Calculated properties

Compound  Symmetry  Theory  Remark  Highest zone-center phonon [cm-1]  experiment
Al3PAsSb  Imm2  r2SCAN  without LO-TO splitting  410  -
LiBiO3  R-3c  PBE  without LO-TO splitting  585  -
GaP  P6_3/mmc  LDA  without LO-TO splitting  468  GaP (zinc blende, F-43m): highest zone-centre phonon = 367 cm⁻¹ (Raman spectroscopy)
ordered Sc0.5In0.5N  P3m1  PET-OMAD-S (machine-learned potential)  without LO-TO splitting  574  -